DFT results

39H-silicon carbide was studied in HSE06 hybrid DFT, where its calculated least direct gap equals 4.04 eV and its calculated band gap with spin-orbit coupling equals 2.80 eV. In experiments on SiC (2H, P63mc), the band gap is 3.2 eV. In experiments on SiC (cubic, F-43m), the smallest direct gap is 6.0 eV (300 K).
Within GW (G₀W₀@r²SCAN), tetragonal NaNdO<sub>2</sub> in I4<sub>1</sub>/amd (remark: 4f levels left out) is found to have a calculated least direct gap of 5.63 eV, a quasiparticle weight at valence top of 0.76 and a quasiparticle weight at conduction bottom of 0.85.
SrBiO2I in Cmcm was studied in HSE06 hybrid DFT, where its calculated least direct gap equals 4.27 eV, its calculated band gap with spin-orbit coupling equals 3.69 eV and its calculated least direct gap with spin-orbit coupling equals 3.84 eV.
Within r²SCAN+rVV10, orthorhombic antimony trifluoride in Imm2 is found to have a calculated least direct gap of 5.84 eV and a calculated band gap with spin-orbit coupling of 5.61 eV. In the lab, SbF3 (Ama2) shows an optical gap of 4.3 eV (UV-vis-NIR absorption edge).
tetragonal Zr<sub>3</sub>Pd<sub>4</sub>Bi<sub>2</sub>Sb<sub>2</sub> in I-42m was studied in HSE06 hybrid DFT, where its calculated least direct gap equals 1.31 eV, its calculated band gap with spin-orbit coupling equals 0.58 eV and its calculated least direct gap with spin-orbit coupling equals 1.25 eV.
Within HSE06 hybrid DFT, tetragonal LiTl<sub>2</sub>AgSe<sub>4</sub> in I-4 is found to have a calculated least direct gap of 0.86 eV, a calculated band gap with spin-orbit coupling of 0.75 eV and a calculated least direct gap with spin-orbit coupling of 0.75 eV.
triclinic RbKFeO<sub>3</sub> in P-1 was studied in HSE06 hybrid DFT, where its calculated least direct gap equals 2.49 eV.
Within HSE06 hybrid DFT, monoclinic Bi<sub>14</sub>O<sub>16</sub>(SeO<sub>4</sub>)<sub>5</sub> in C2 is found to have a calculated least direct gap of 3.86 eV, a calculated band gap with spin-orbit coupling of 3.44 eV and a calculated least direct gap with spin-orbit coupling of 3.44 eV.
Within HSE06 hybrid DFT, tetragonal ordered Cs<sub>0.75</sub>Na<sub>0.25</sub>O<sub>2</sub> in I-42m is found to have a calculated least direct gap of 2.55 eV.
K2Ag2SrCl6 in C2/m was studied in r²SCAN+rVV10, where its calculated least direct gap equals 3.50 eV.
Within HSE06 hybrid DFT, K3Er2YSe6 in C2/m (remark: 4f levels left out) is found to have a calculated least direct gap of 3.31 eV.
ZnAlAsSe in R3m was studied in HSE06 hybrid DFT, where its calculated least direct gap equals 2.42 eV, its calculated band gap with spin-orbit coupling equals 2.31 eV and its calculated least direct gap with spin-orbit coupling equals 2.31 eV.
KYGa2I6 in R3 was studied in r²SCAN+rVV10, where its calculated least direct gap equals 2.36 eV and its calculated band gap with spin-orbit coupling equals 2.25 eV.
monoclinic K<sub>2</sub>SrUSe<sub>4</sub> in P2/m was studied in HSE06 hybrid DFT, where its calculated least direct gap equals 2.62 eV.
Within HSE06 hybrid DFT, Ba2Cu2ThTe5 in C2/m is found to have a calculated least direct gap of 0.89 eV, a calculated band gap with spin-orbit coupling of 0.51 eV and a calculated least direct gap with spin-orbit coupling of 0.82 eV.
cubic Fr2LiSbCl6 in Fm-3m was studied in r²SCAN+rVV10, where its calculated least direct gap equals 3.60 eV, its calculated band gap with spin-orbit coupling equals 3.03 eV and its calculated least direct gap with spin-orbit coupling equals 3.52 eV.
Within r²SCAN+rVV10, rhombohedral Tb<sub>7</sub>MnI<sub>12</sub> in R-3 (remark: 4f levels left out) is found to have a calculated least direct gap of 0.33 eV.
TaF5 in Cc was studied in HSE06 hybrid DFT, where its calculated least direct gap equals 7.92 eV, its calculated band gap with spin-orbit coupling equals 7.73 eV and its calculated least direct gap with spin-orbit coupling equals 7.76 eV.
chalcopyrite ZnSiSb<sub>2</sub> was studied in HSE06 hybrid DFT, where its calculated least direct gap equals 1.39 eV, its calculated band gap with spin-orbit coupling equals 0.97 eV and its calculated least direct gap with spin-orbit coupling equals 1.20 eV.
orthorhombic EuP6N12H4 in Fmm2 was studied in HSE06 hybrid DFT, where its calculated least direct gap equals 3.01 eV.
Within GW (G₀W₀@r²SCAN), monoclinic ordered ZnSnAs<sub>0.5</sub>P<sub>1.5</sub> in C2 is found to have a calculated least direct gap of 1.40 eV, a quasiparticle weight at valence top of 0.76, a quasiparticle weight at conduction bottom of 0.78, a calculated band gap with spin-orbit coupling of 1.37 eV and a calculated least direct gap with spin-orbit coupling of 1.37 eV.
Within HSE06 hybrid DFT, monoclinic Ba<sub>2</sub>SrWO<sub>6</sub> in P2<sub>1</sub>/c is found to have a calculated least direct gap of 4.47 eV, a calculated band gap with spin-orbit coupling of 4.37 eV and a calculated least direct gap with spin-orbit coupling of 4.46 eV.
monoclinic Na<sub>2</sub>Cd<sub>2</sub>IrO<sub>6</sub> in C2/m was studied in HSE06 hybrid DFT, where its calculated least direct gap equals 1.62 eV.
trigonal manganese antimonate in P321 was studied in HSE06 hybrid DFT, where its calculated least direct gap equals 1.95 eV and its calculated band gap with spin-orbit coupling equals 1.96 eV. Experiment gives MnSb2O6 (P321) a band gap of 1.78 eV (nanostructure, photoacoustic spectroscopy).